Computed values

SnSSe in P3m1, sheet, 2 layers | PBE+D3(BJ) | cleaving energy 0.33 J/m^2
α-gallium oxide (0001), 9.0 Å thick | WC | E_vac − E_CBM 4.11 eV; vs observed: Ga2O3 (C2/m): electron affinity = 4 eV
Co3B in Pnma, (001) surface, 10.9 Å film | PBEsol | surface energy per unit area 3.06 J/m^2
Cd₂AsP₃ in C2, neutral Cd vacancy (V(Cd)), 24-atom supercell, referenced to the pure elements | vdW-DF-C09 (remark: doubtful: it includes the strain energy of another functional's geometry) | ΔE_f 2.35 eV
MgZnO₂ in P4̄m2 | MACE-MPA-0 (machine-learned potential) | G_H 43.73 GPa | Hill-averaged Young's modulus 117.0 GPa | C11 206.8 GPa | C12 60.47 GPa | C13 105.4 GPa | C33 131.3 GPa
In₄Sn (0 1 0) in C2/m, 5.3 Å thick | PBE | avg. NN distance r_NN 3.100 Å | slab thickness between the outermost nuclei 3.514 Å | shortest interatomic distance 3.060 Å
Ba₂SnTiO₆ in Fm3̄m, neutral O interstitial (Oᵢ), calculated in a cell of 30 atoms | PBE | computed largest gap near E_F 2.731 eV | computed energy gap between occupied and unoccupied states 2.731 eV
Sc₃InN₄ in Pm3̄m | LDA | average volume per atom 11.3 A^3/atom
rock-salt scandium phosphide | PBEsol (remark: doubtful: it includes the strain energy of another functional's geometry) | E_form -1.54 eV atom⁻¹; vs observed: formation enthalpy = -343 kJ/mol, or -1.78 eV/atom (298 K, Knudsen effusion at 1767-2209 K)
HfSnSe2Te2 in Pm, sheet, 1 layer | PBE+D3(BJ) (remark: doubtful) | electron work function 5.33 eV
SnSi₃ (112̄0) in P3m1, 6.0 Å slab, dangling bonds saturated with H | HSEsol | computed direct band gap 3.006 eV
Ge₅Si₉ in R3m | LDA | computed largest gap near E_F 0.312 eV | computed energy gap between occupied and unoccupied states 0.312 eV
PtCuAl₃ in P3m1, +2% biaxial strain in the (0001) plane | PBEsol | electronic density of states near the Fermi level (within about 0.4 eV) 0.245 states/eV per atom
PdPt₃S₃Te in Pm, substitutional Fe impurity at the Pt site (Fe(Pt)) (next to 2 S and 2 Te), x_Fe = 16.7% | PBEsol | cell length b 3.547 Å | c-axis lattice parameter 7.126 Å | mean dopant-site bond length (CN = 4) 2.452 Å | volume change per atom -1.686 %
GeCrTe₃ in R3̄, freestanding sheet, 2 layers thick | rev-vdW-DF2 | largest single-site spin moment (m_max) 3.011 μB
CdZnSeTe in R3m, neutral Cd vacancy (V(Cd)), 28-atom supercell, referenced to the pure elements | PBEsol (remark: doubtful: it includes the strain energy of another functional's geometry) | ΔE_f 3.14 eV